compound, symmetry, system, experimental value, theory, remark, result
bcc Fe, -, -, "shear modulus 78 GPa (polycrystal, 300 K), Young's modulus 211.4 GPa (293 K, soft), C11 230 GPa (bcc)", AM05, -, density of electronic states g(E) within roughly 0.2 eV on either side of the Fermi level 0.932 states/eV per atom; average band velocity magnitude at EF 4.097 10⁵ m/s; spin polarization near EF 46.87 %; GH 98.53 GPa; aggregate Young's modulus Y (VRH) 254.7 GPa; single-crystal elastic constant C11 301.3 GPa
CdZnHg2Te4, P-42m, "+3% uniaxial strain along [001], other dimensions held", -, DFT-PBEsol, -, lowest zone-center optical phonon frequency (negative if imaginary) 21.24 cm^-1
SnBiScSe4, -, sheet, -, DFT (LDA), -, calculated minimum direct band gap 0.959 eV
ZrO₂, P4₂/nmc, -, band gap 5.8 eV (tetragonal), mBJ, -, calculated band gap 5.08 eV
GaAl₂Sb₃, I4̄m2, -, -, DFT-PBE, -, mean atomic volume 30.0 Å³ per atom
CoCu, Cm, -, -, MEAM (force field), -, GH 67.38 GPa; aggregate Young's modulus Y (VRH) 179.0 GPa; Poisson's ratio (Hill) 0.328; isotropic aggregate VP 5.483 km s⁻¹; polycrystalline shear wave velocity 2.771 km s⁻¹; Debye characteristic temperature from elastic data 408.7 K
rock-salt TaC, Fm-3m, -, bulk modulus 344 GPa (room-temperature experiment of Brown et al. 1966), revPBE, -, bulk modulus K 321 GPa
Mg₄CBr₄, I4/mmm, at 3 GPa, -, DFT-PBE, -, electron effective mass 0.14 m0
Mn₂SeTe, R3̄m, -, -, DFT-PBEsol, -, maximum local spin moment 3.991 Bohr magnetons
Hf₂ZrNb₃N₆, P3m1, +1% biaxial strain in the (0001) plane, -, DFT (LDA), -, calculated band gap 0.00 eV
SrTi₂B₂O₇, R32, -1.5% uniaxial strain along [11-20], -, LDA+U, -, net spin moment 0.17 μ_B/atom
LiY₃S₃TeSe, P6̄, -, -, DFT-PBEsol, -, calculated minimum direct band gap 1.566 eV
Nb₂Ru₃Co₃, P4̄m2, -, -, DFT-PBEsol, -, lattice parameter a 3.741 angstrom; unit-cell parameter c 7.408 angstrom; density 10.66 g/cm3; average distance from each atom to its closest neighbor 2.611 angstrom; minimum distance from Nb to its nearest neighbors 2.600 angstrom; maximum distance from Nb to its first-shell neighbors 2.666 angstrom
NiS, Cmc2₁, -, -, DFT-PBEsol, -, density of electronic states g(E) within roughly 0.4 eV on either side of the Fermi level 0.981 states/eV per atom
V₂O₅, -, "atomically thin sheet, +0.75% biaxial strain in its plane", -, DFT-PBE, -, average distance from each atom to its closest neighbor 1.706 angstrom; distance between the outermost atomic planes 7.043 angstrom; minimum distance from V to its nearest neighbors 1.575 angstrom
B2 ZrRu, Pm3̄m, +1.2% biaxial strain in the (001) plane, -, PET-OMAD-S (machine-learned potential), -, strain energy 5.580 meV/atom; average in-plane stress (tensile positive) 4.407 GPa
CrTaO4, Pmn21, spins alternating (001) planes, -, PBE+U, -, net spin moment 0.00 μ_B/atom
Zr₅C₂P₃, R3̄m, -, -, LAK, doubtful: it includes the strain energy of another functional's geometry, formation energy -1.16 eV atom⁻¹
ScSbSe₂Te₂, P6̄m2, -, -, LDA+SOC, -, density of electronic states g(E) within roughly 0.2 eV on either side of the Fermi level 0.621 states/eV per atom
In4TiAlAs5P, Cm, -, -, DFT-PBE, doubtful, density of electronic states g(E) within roughly 0.4 eV on either side of the Fermi level 0.288 states/eV per atom; spin polarization near EF 77.28 %
CoNi₄Si₁₀, R3̄m, at 3 GPa, -, DFT-PBEsol, -, density of electronic states g(E) within roughly 0.4 eV on either side of the Fermi level 0.221 states/eV per atom
BiSbAs2O10, P-1, -1% biaxial strain in the (100) plane, -, WC, doubtful, directionally averaged hole effective mass (harmonic mean) 3.810 m0
InGaSSe, P-6m2, -1% biaxial strain in the (0001) plane, -, HSE06@PBE, -, calculated minimum direct band gap 1.526 eV
AlB₃P₄, P4̄3m, -, -, DFT-PBE, -, formation energy -0.22 eV atom⁻¹
In3GaTe4, I422, +3% biaxial strain in the (001) plane, -, DFT-PBE, -, strain energy 5.762 meV/atom; average in-plane stress (tensile positive) 1.048 GPa
Pt₃Bi₂Se₂, I2₁3, +1% uniaxial strain along [110], -, DFT-PBE, -, density of electronic states g(E) within roughly 0.4 eV on either side of the Fermi level 0.278 states/eV per atom; strain energy 0.225 meV/atom; uniaxial stress (tension positive) 0.317 GPa
LiBiGe2O6, P4/mmm, -, -, DFT-PBE, -, single-crystal elastic constant C33 258.1 GPa; single-crystal elastic constant C44 99.47 GPa; Poisson's ratio (Hill) 0.273; isotropic aggregate VP 6.519 km s⁻¹; polycrystalline shear wave velocity 3.643 km s⁻¹; Debye characteristic temperature from elastic data 544.0 K
YAgO3, P63cm, at 8 GPa, -, DFT-PBE, -, relative change in volume ΔV/V0 -5.267 %
chalcopyrite BeGeP₂, -, +1.5% uniaxial strain along [001], -, DFT-PBEsol, -, mean atomic volume 17.5 Å³ per atom
body-centered cubic Nb, -, -, -, DFT-PBEsol, -, density of electronic states g(E) within roughly 0.2 eV on either side of the Fermi level 1.495 states/eV per atom; average band velocity magnitude at EF 5.695 10⁵ m/s
Mo₄SSe₅Te₂, P3m1, -, -, PBE+D3(BJ), -, mean atomic volume 20.3 Å³ per atom
TaAs, P6̄m2, -3% biaxial strain in the (0001) plane, -, PET-MAD-S 1.6 (machine-learned potential), -, strain energy 24.55 meV/atom; average in-plane stress (tensile positive) -8.083 GPa